Calculations on ordered MgS0.5Te0.5 [P3m1, #156] (biaxially strained by +2.4% in the (11-20) plane) with DFT-PBE (remark: without LO-TO splitting) yield a maximum zone-center phonon frequency (no LO-TO splitting) of 318 1/cm. Calculations on Cd3SSeTe [Cc] with DFT-PBEsol yield a hole conductivity effective mass (directional harmonic mean) of 0.148 m_0 and a total energy minus that of the Cm configuration in which 71% of pairs are unlike of -0.435 meV/atom. With DFT-PBEsol, we obtain for zinc-blende GaSb [F-43m] a bulk modulus B of 52 GPa. In the lab, GaSb (F-43m) shows a bulk modulus of 57 GPa. With DFT-PBEsol, we obtain for Pb2RuTiO6 [I4/m, #87] a cell volume per atom of 12 Å³ per atom. Calculations on ordered W0.5Mo0.5SSe [P-6m2, #187] (biaxially strained by +3.6% in the (0001) plane) with PBE+D3(BJ) yield a cell volume per atom of 20 Å³ per atom. With PBE0@PBE, we obtain for cubic BaCl2 [Fm-3m] a theoretical bandgap energy of 7.7 eV. With DFT-PBEsol, we obtain for CoPt2Ni2Si4 [P3m1, #156] (-1% axial strain in the [0001] direction) a cell volume per atom of 14 Å³ per atom. Calculations on GdCo2Ni2B [Cmm2, #35] with PBE+U yield an a-axis lattice constant of 5.000 Å, a lattice parameter b of 8.673 Å and a lattice constant c of 6.910 Å. With DFT-PBE, we obtain for rutile TiO2 [P4_2/mnm, #136] (+1.5% axial strain in the [001] direction) (remark: doubtful: it includes the strain energy of another functional's geometry) a strain energy per atom of -0.318 meV/atom. With r2SCAN+rVV10, we obtain for ScSbSeTe2 [R3m, #160] (remark: doubtful: it includes the strain energy of another functional's geometry) a formation enthalpy of -0.9 eV atom⁻¹. With DFT-PBEsol, we obtain for ScInAlN3 [P3m1, #156] an a-axis lattice constant of 3.122 Å, a lattice constant c of 7.612 Å, a density of 5.913 g/cm3, an average nearest-neighbor distance of 2.171 Å, a distance from nitrogen to the closest atom in its first coordination shell of 2.108 Å and a distance from nitrogen to the furthest atom in its first coordination sphere of 2.309 Å. Calculations on SrHfRu2Ge2 [Pmn2_1, #31] (+2% axial strain in the [010] direction) with DFT-PBE yield a cell volume per atom of 20 Å³ per atom.